{"formula": "Ni2CuIn", "sg": "P4/mmm, tetragonal", "case": "lattice parameters set to Pd2CuIn values", "xc": "revTPSS", "magnetic moment per atom [μB/atom]": 0.00}
{"formula": "AgCd2GaTe4", "sg": "I-42m", "xc": "r2SCAN", "volume [Å³ per atom]": 32.9}
{"formula": "C49 hafnium digermanide", "case": "-0.75% (001) biaxial strain", "xc": "HSE06", "DOS near E_F (about ±0.2 eV) [states/eV per atom]": 0.258, "strain energy E_s [meV atom⁻¹]": 1.384, "half-trace of the in-plane stress tensor (compression negative) [GPa]": -1.553}
{"formula": "Ca4SSe3", "sg": "Cmmm, orthorhombic", "xc": "HSE06", "computed direct band gap [eV]": 3.066}
{"formula": "Au2CrO2", "sg": "P-3m1, trigonal", "case": "lattice parameters set to Ag2CrO2 values", "xc": "HSE06", "computed band gap [eV]": 0.00}
{"formula": "A15 Nb3Pt", "sg": "Pm-3n, cubic", "xc": "HSE06", "volume [Å³ per atom]": 17.0, "expt.": "volume = 17.13 Å³/atom (diffraction)"}
{"formula": "K2In2Si3GeO12", "sg": "P1, triclinic", "xc": "r2SCAN", "remark": "doubtful: two programs disagree under PBEsol", "orientationally averaged effective hole mass (harmonic average) [m_e]": 3.310}
{"formula": "Fe2CoPb", "sg": "F-43m, cubic", "xc": "BEEF-vdW", "volume [Å³ per atom]": 14.5}